DFT results

When HgSc2S4 (P-42m) is calculated with GGA-PBE, the bulk modulus is 27 GPa. When Ni₃Pd₃GeSi₂ (P6̄, No. 174) is calculated with PET-OMat-S (machine-learned potential), the bulk modulus is 173 GPa. When ordered PbS₀.₅Se₀.₅ (C2/c, No. 15) is calculated with PET-OMat-S (machine-learned potential), the bulk modulus is 49 GPa. When NaAgS (Pnma) is calculated with SevenNet-0 (machine-learned potential), the bulk modulus is 22 GPa. We ran PET-OMat-S (machine-learned potential) on Al₂Mn₃Ta₃ (R3m, No. 160) and found that its bulk modulus is 159 GPa. When TiS2 (P63/mmc) is calculated with DFT-LDA, the bulk modulus is 58 GPa. Measurements on TiS2 (P-3m1) find a bulk modulus of 45.9 GPa (by x-ray diffraction under pressure). When TaAlBa₂O₆ (P4/mmm, No. 123) is calculated with MACE-MPA-0 (machine-learned potential), the bulk modulus is 148 GPa. We ran MACE-MPA-0 (machine-learned potential) on Fe (Im3̄m, No. 229) (starting from orthorhombic Fmmm) and found that its bulk modulus is 204 GPa. Experiment gives it a bulk modulus of 173 GPa (single crystal, from single-crystal elastic constants).